DFT results

Nb2NiCu (space group P4/mmm) by r2SCAN meta-GGA -> ΔHf -0.02 eV atom⁻¹
Cd2SbP2I (space group C2/c) by r²SCAN+rVV10 -> ΔHf -0.28 eV atom⁻¹
Cu2Mn2O7 (space group C2/c) by r²SCAN+U -> ΔHf -1.07 eV atom⁻¹
silver ruthenium chloride Ag2RuCl6 (space group P-1) by r²SCAN+rVV10 -> ΔHf -0.75 eV atom⁻¹
NaAcTe2O8 (space group I-4) by r2SCAN meta-GGA -> ΔHf -1.78 eV atom⁻¹
Sc5Ru4In (space group P4/mmm) by r2SCAN meta-GGA -> ΔHf -0.61 eV atom⁻¹
potassium chromium plutonium telluride K3CrPu2Te6 (space group C2/m) by r²SCAN+rVV10 -> ΔHf -1.20 eV atom⁻¹
sodium lead mercury fluoride Na2PbHgF8 (space group P2/m) by r2SCAN meta-GGA -> ΔHf -2.32 eV atom⁻¹
L12 HfAl3 (space group Pm-3m) by r2SCAN meta-GGA -> ΔHf -0.41 eV atom⁻¹; vs experimental value: HfAl3 (I4/mmm): formation enthalpy = -148 kJ/mol (powder, 300 K, high-temperature direct drop calorimetry)
C9H12N6O5 (space group P-1) by r²SCAN+rVV10 -> ΔHf -0.37 eV atom⁻¹
niobium gallium silicide NbGaSi (space group Cmcm) by r2SCAN meta-GGA -> ΔHf -0.48 eV atom⁻¹
Ti5FeRh4 (space group P4/mmm) by r2SCAN meta-GGA -> ΔHf -0.69 eV atom⁻¹
FeRhSi (space group P4/nmm) by r2SCAN meta-GGA -> ΔHf -0.57 eV atom⁻¹
samarium aluminum germanide Sm2Al3Ge4 (space group Cmce) by r2SCAN meta-GGA -> ΔHf -0.50 eV atom⁻¹
intermetallic Sc8IrSn2 (space group C2/m) by r2SCAN meta-GGA -> ΔHf -0.53 eV atom⁻¹
YbAgF4 (space group I4/mcm) by r2SCAN meta-GGA -> ΔHf -3.13 eV atom⁻¹